| Formula | Symmetry | Case | Method | V/N [A^3/atom] | observed |
|---|---|---|---|---|---|
| Na<sub>3</sub>YLu<sub>2</sub>S<sub>6</sub> | C2/m, #12 | - | PET-OMAD-S (machine-learned potential) | 22 | - |
| hexagonal close-packed rhenium | - | - | PBEsol | 15 | volume 14.71 Å³/atom (diffraction) |
| PbF2 | Fm-3m | - | PBE | 18 | volume 18.02 Å³/atom (diffraction) |
| FeSi-type PtAl | - | at a pressure of 5 GPa | PET-OMAD-S (machine-learned potential) | 14 | - |